Calculations on rhombohedral Na1 O2 Rh1 (space group R-3m, no. 166) with r²SCAN yield a volume of 11 Å³ per atom. Measurements on it find a volume of 10.75 Å³/atom (diffraction). With rev-vdW-DF2, we obtain for a sheet of β-InSe (space group P63/mmc) (3 layers) an ionization potential of 5.8 eV.